DD-r²SCANH gives CaIn2TiO6 (R3) (at 9 GPa) a calculated band gap of 5.51 eV. hybrid DFT (HSE06) predicts that Cu3Pt (Pmm2) has a calculated band gap of 0.00 eV. Experimentally, Cu3Pt (disordered fcc (A1), Fm-3m) has a band gap of 0 eV (metallic, no gap). evGW0@PBEsol predicts that Li3NbO4 (I4/mmm) has a calculated band gap of 3.22 eV. N12-SX predicts that SrO4Cl2 (Ccce) has a calculated band gap of 4.50 eV. DFT (r2SCAN) gives CaIrSn (P4/nmm) (-1.5% biaxial strain in the (001) plane) a calculated band gap of 0.00 eV. AM05 predicts that CdHgSTe (Pmm2) (+0.8% biaxial strain in the (001) plane) has a calculated band gap of 0.00 eV. PBEsol0+SOC gives ordered Mg0.5Zn0.5O (P-4m2) a calculated band gap of 4.30 eV. Measurements on Mg0.5Zn0.5O (alloy) find a band gap of 4.5 eV (film, metastable solid solution). B3LYP gives ordered Cs0.5Li0.5H (R3m) a calculated band gap of 3.93 eV. hybrid DFT (HSE06) predicts that ZrRuZnIn (F-43m) (on the lattice of ZrCoZnIn) has a calculated band gap of 0.00 eV. HISS predicts that K2PbBi2 (Ibam) (remark: doubtful) has a calculated band gap of 0.38 eV. hybrid DFT (HSE06) gives SnSiTe3 (P-31m) a calculated band gap of 0.00 eV. optB86b-vdW predicts that TiZn2 (P-3m1) (on the lattice of ScZn2) has a calculated band gap of 0.00 eV. DFT (r2SCAN) predicts that Mo2SnN (R3m) has a calculated band gap of 0.00 eV. v2-sregTM predicts that MgGeN2 (I-42d) (at 3 GPa) has a calculated band gap of 2.98 eV. Measurements on MgGeN2 (Pna21) find a band gap of 4.28 eV (film, optical transmittance). r²SCAN+D3(BJ)-ATM predicts that CuAg2Al3S6 (C2) has a calculated band gap of 1.84 eV. hybrid DFT (HSE06) gives MoNiSi2 (P4/nmm) a calculated band gap of 0.00 eV. HISS gives Sc2HfO (Cmmm) a calculated band gap of 0.00 eV. TM predicts that Fe2Co3Sn (P-3m1) (on the lattice of Fe2Co3Ge) has a calculated band gap of 0.00 eV. evGW0@PBEsol gives Cs2KZrOH5 (I4mm) a calculated band gap of 4.57 eV. vdW-DF2 predicts that CdSiN2 (I-42d) (-2.25% biaxial strain in the (001) plane) has a calculated band gap of 1.54 eV. DFT (LDA) predicts that Sc3CuAl2 (P4/mmm) has a calculated band gap of 0.00 eV. TPSSh gives RbGeSbI6 (P312) a calculated band gap of 2.96 eV. DFT (r2SCAN) gives GaAl2Sb3 (I-4m2) (at 1 GPa) a calculated band gap of 1.09 eV. hybrid DFT (HSE06) predicts that CaMgSe2 (P-4m2) has a calculated band gap of 3.51 eV. RS-DDH predicts that Ba5SeS3Te (Cm) has a calculated band gap of 3.20 eV. DFT (LDA) predicts that AuSbSe2 (R-3m) (on the lattice of InSbSe2) has a calculated band gap of 0.00 eV. DFT (r2SCAN) predicts that NiAs-type ScTe (+3% uniaxial strain along [11-20]) has a calculated band gap of 0.00 eV. hybrid DFT (HSE06) gives Ga3Al2P2Sb3 (R3m) (remark: doubtful) a calculated band gap of 0.24 eV. rVV10 predicts that ZnCdAl2Cl8 (P1) has a calculated band gap of 2.92 eV. WC predicts that Nb5Fe (P4/mmm) has a calculated band gap of 0.00 eV. DFT (LDA) gives La2AsSb (P4/mmm) a calculated band gap of 0.00 eV. MS2 gives BaMgZn2Al2 (P-3m1) a calculated band gap of 0.00 eV.